Simulation summary

Compound & Space group & System & Method & Remark & Result & experimental value \\
\hline
W & Im-3m & - & PET-OMAD-S (machine-learned potential) & - & longitudinal speed of sound in a polycrystal 4.829 km/s; transverse speed of sound in a polycrystal 2.473 km/s; elastic Debye temperature 329.4 K & longitudinal speed of sound 5.233 km/s (298 K), transverse speed of sound 2.89 km/s (ultrasonic), Debye temperature 310 K (approximate value) \\
L12 Al₃Ti & - & - & HSE & - & energy of formation -0.41 eV/atom & Al3Ti (I4/mmm): formation enthalpy -145.6 kJ/mol (300 K) \\
LiRuSc₂ & Fm-3m & - & r²SCAN & - & density 4.744 g/cm³; mean distance to the nearest neighbour 2.823 Å; lattice constant a 6.520 Å; mean distance from Li to its 8 nearest neighbours 2.823 Å & - \\
MgCaSbI & - & two-dimensional (2D) nanosheet, two layers, turned 180°, I over I & HSEsol & - & theoretical smallest direct gap 2.741 eV & - \\
Ru₂CdP & Cmcm & - & BEEF-vdW & - & density of states within about 0.4 eV of the Fermi level 0.667 states/eV per atom & - \\
AgTa₃ & P4/mmm & - & BEEF-vdW & - & volume 18.3 Å³/atom & - \\
BaSrAg4Al2 & C2/m & 2 + 2 superlattice & WC & - & theoretical band gap 0.00 eV & - \\
GaAlPt₂Co₂Mn₂ & Pmn2₁ & 2 + 2 superlattice & GGA-PBEsol & - & density of states within about 0.4 eV of the Fermi level 0.348 states/eV per atom; spin polarisation near the Fermi level 31.19 %; largest spin moment on one atom 3.378 μB & - \\
RhIrMoTa & Pmmm & - & GGA-PBEsol & - & theoretical band gap 0.00 eV & - \\
zeta-Nb₄C₃ & - & - & HSE & - & density of states within about 0.4 eV of the Fermi level 0.240 states/eV per atom & - \\
Ba₂SbSnAs & P2₁/m & - & r²SCAN & - & energy of formation -1.00 eV/atom & - \\
marcasite-type RuN₂ & - & - & WC & - & volume 8.9 Å³/atom & - \\
Ag₂SiTeSe₂ & Cmc2₁ & - & HSE & - & density 5.441 g/cm³; mean distance to the nearest neighbour 2.428 Å; lattice constant a 12.39 Å; lattice constant b 7.463 Å; lattice constant c 6.990 Å; mean distance from Te to its 4 nearest neighbours 2.700 Å & - \\
ordered Ta₀.₅Nb₀.₅B₂ & P6/mmm & 2 + 2 superlattice & PET-OMAD-S (machine-learned potential) & - & energy of formation -0.75 eV/atom & - \\
NiCoHfSi₃ & R3m & - & PET-OMat-S (machine-learned potential) & - & energy of formation -0.51 eV/atom & - \\
CuFeNiCo & Pmm2 & 1 + 1 superlattice & r²SCAN & - & density of states within about 0.4 eV of the Fermi level 0.669 states/eV per atom; spin polarisation near the Fermi level -57.78 %; largest spin moment on one atom 2.891 μB & - \\
ZnMgC & F-43m & 1 + 1 superlattice & GGA-PBEsol & - & transverse speed of sound in a polycrystal 4.134 km/s; elastic Debye temperature 595.4 K & - \\
Hg₂CuBS₄ & I-4 & - & r²SCAN & - & onset of strong absorption (10 per μm) 1.838 eV; reflectance at 589 nm 34.16 %; refractive index at 589 nm 3.566; extinction coefficient at 589 nm 0.905; refractive index at 193 nm 2.019; extinction coefficient at 193 nm 1.622 & - \\
YSiGe & P6/mmm & 2 + 2 superlattice & GGA-PBEsol & - & density of states within about 0.4 eV of the Fermi level 0.501 states/eV per atom & - \\
HgInAg₆Mg₄ & P2/m & 1 + 1 superlattice & MACE-MPA-0 (machine-learned potential) & - & bulk modulus 62 GPa & - \\
Ag₂Zn₂FeHf & P-4m2 & 2 + 2 superlattice & AM05 & - & theoretical band gap 0.00 eV & - \\
Ti₂CdC & R-3m & - & GGA-PBEsol & - & reflectance at 589 nm 47.19 %; refractive index at 589 nm 2.688; extinction coefficient at 589 nm 2.599; refractive index at 193 nm 1.051; extinction coefficient at 193 nm 2.334 & - \\
VFe2Ni2 & C2/m & - & GGA-PBEsol & not the ground state; doubtful & mean distance from Ni to its 12 nearest neighbours 2.488 Å & - \\
Zn₄Ba₂Si₃Ge & Amm2 & - & MACE-MPA-0 (machine-learned potential) & - & energy of formation -0.32 eV/atom & - \\
InPdV₄ & Cmmm & - & PET-OMAD-S (machine-learned potential) & - & elastic Debye temperature 366.7 K & - \\
ZnHgAs2P2 & C2 & 1 + 1 superlattice & PET-OMAD-S (machine-learned potential) & - & shear modulus (Hill average) 24.16 GPa; Young's modulus (Hill average) 62.25 GPa; highest zone-centre vibration of the computed cell 364.5 cm⁻¹; Poisson's ratio (Hill average) 0.288; longitudinal speed of sound in a polycrystal 3.623 km/s; transverse speed of sound in a polycrystal 1.975 km/s & - \\
Ta₂LiNaO₆ & R3 & 1 + 1 superlattice & SCAN & - & hole mass (harmonic mean over directions) 2.530 m_e & - \\
TaVIr2 & P4/mmm & 4 + 4 superlattice & vdW-DF-C09 & - & density of states within about 0.4 eV of the Fermi level 0.947 states/eV per atom & - \\
YGe₃ & Cmcm & - & N12 & - & volume 19.5 Å³/atom & - \\
B₄SbAsP₂ & Pm & 2 + 2 superlattice & MGGAC & - & mean electron mass 0.31 m_e & - \\
In₂CuNi₅ & R-3m & - & PBEsol+DMFT & - & largest lasting moment of a d shell in the paramagnet 0.254 μB; largest instantaneous moment of a d shell 1.020 μB; mass enhancement of the quasiparticles 1.600 & - \\
Ir₆FeCr & P4/mmm & 1 + 1 superlattice & r2SCAN+SOC & - & theoretical band gap 0.00 eV & - \\